Task: estimate the DFT (LDA) result for GaIn3As2Sb2 (P-4m2) (remark: doubtful: it includes the strain energy of another functional's geometry).
Answer: E_form -0.11 eV/atom

Q: What does DFT (PBE) give for D03 W3Ta?
A: The E_form is -0.09 eV/atom.

Task: estimate the PET-MAD-S 1.6 (machine-learned potential) result for SnHf3Se8 (C2/m).
Answer: E_form -1.11 eV/atom

Q: What does DFT (PBE) give for Li2SbNbO6 (P4/mmm)?
A: The E_form is -1.95 eV/atom.

Q: What does DFT (PBE) give for Al4Ti3Nb (P4/mmm)?
A: The E_form is -0.40 eV/atom.

Q: What does DFT (PBEsol) give for Bi3Ca6Br2Cl (P31m)?
A: The E_form is -1.34 eV/atom.

Q: What does revPBE give for ZrTi2NiSi4 (Pm)?
A: The E_form is -0.53 eV/atom.

Task: estimate the DFT (r2SCAN) result for SnSi3C2Ge2 (Amm2).
Answer: E_form 0.41 eV/atom

Task: estimate the rSCAN result for SnSi5C2Ge4 (Cm) (remark: doubtful: it includes the strain energy of another functional's geometry).
Answer: E_form 0.23 eV/atom

Task: estimate the WC result for Cd3Se2Te (P3m1) (P3m1 order with 17% unlike pairs) (remark: doubtful: it includes the strain energy of another functional's geometry).
Answer: E_form -0.48 eV/atom

Task: estimate the DFT (r2SCAN) result for Ta4Mo2RuCo (R-3m) (remark: doubtful: it includes the strain energy of another functional's geometry).
Answer: E_form -0.28 eV/atom

Q: What does MACE-MPA-0+D3(BJ) (machine-learned potential) give for NaBa4Sb3O (I4/mcm)?
A: The E_form is -1.37 eV/atom.

Task: estimate the SCAN result for GaBNP (P3m1).
Answer: E_form -0.51 eV/atom

Q: What does DFT (LDA) give for SnCaS2 (Cmmm) (remark: doubtful: it includes the strain energy of another functional's geometry)?
A: The E_form is -1.43 eV/atom.

Task: estimate the r2SCAN+rVV10 result for Sn2W2S3Se5 (Pm) (remark: doubtful: it includes the strain energy of another functional's geometry).
Answer: E_form -0.29 eV/atom

Task: estimate the DFT (PBE) result for Ni3MoTaBe (P-3m1).
Answer: E_form -0.24 eV/atom

Q: What does DFT (PBEsol) give for cobalt monogermanide (CoGe) (Pm-3m)?
A: The E_form is -0.11 eV/atom.

Q: What does PBE+U give for SnCrLa3O8 (Cmcm)?
A: The E_form is -3.06 eV/atom.

Q: What does DFT (PBEsol) give for SnSi3 (Cm)?
A: The E_form is 0.15 eV/atom.

Task: estimate the rev-vdW-DF2 result for WAsBr (P-6m2) (remark: doubtful: it includes the strain energy of another functional's geometry).
Answer: E_form 0.19 eV/atom

Q: What does DFT (PBE) give for PtCs3O2 (P4_2/mnm)?
A: The E_form is -0.93 eV/atom.

As measured, FePt (P4/mmm) has a formation enthalpy of -46 kJ/mol (high-temperature direct synthesis calorimetry).
Q: What does DFT (LDA) give for FePt (Pm-3m) (remark: not the ground state)?
A: The E_form is 0.06 eV/atom.

Q: What does SevenNet-l3i5 (machine-learned potential) give for cubic PbHfO3 (Pm-3m) (started as Pm-3m)?
A: The E_form is -2.55 eV/atom.

Q: What does DFT (LDA) give for ZnHg2Se2Te (Immm)?
A: The E_form is -0.22 eV/atom.

Task: estimate the DFT (PBE) result for MoWS2Se2 (P-6m2) (remark: doubtful: it includes the strain energy of another functional's geometry).
Answer: E_form -0.73 eV/atom

Q: What does DFT (PBE) give for SnMo3 (P6_3/mmc) (remark: doubtful: it includes the strain energy of another functional's geometry)?
A: The E_form is 0.17 eV/atom.

Task: estimate the DFT (PBEsol) result for Mn2CaS3 (P-3m1).
Answer: E_form -0.95 eV/atom

Task: estimate the optB88-vdW result for Li4SiCS6 (C2) (remark: doubtful: it includes the strain energy of another functional's geometry).
Answer: E_form -0.88 eV/atom

Task: estimate the optB88-vdW result for NbTa2CN2 (Cm) (Cm order with 44% unlike pairs) (remark: doubtful: it includes the strain energy of another functional's geometry).
Answer: E_form -1.05 eV/atom

Task: estimate the PBE+U result for V2CaLi2O7 (Cmcm).
Answer: E_form -2.57 eV/atom

Task: estimate the DFT (PBE) result for Nb2ScNaO6 (P4/mmm).
Answer: E_form -2.46 eV/atom

Q: What does LAK give for ZrMg4Ca (P-6m2) (remark: doubtful: it includes the strain energy of another functional's geometry)?
A: The E_form is 0.05 eV/atom.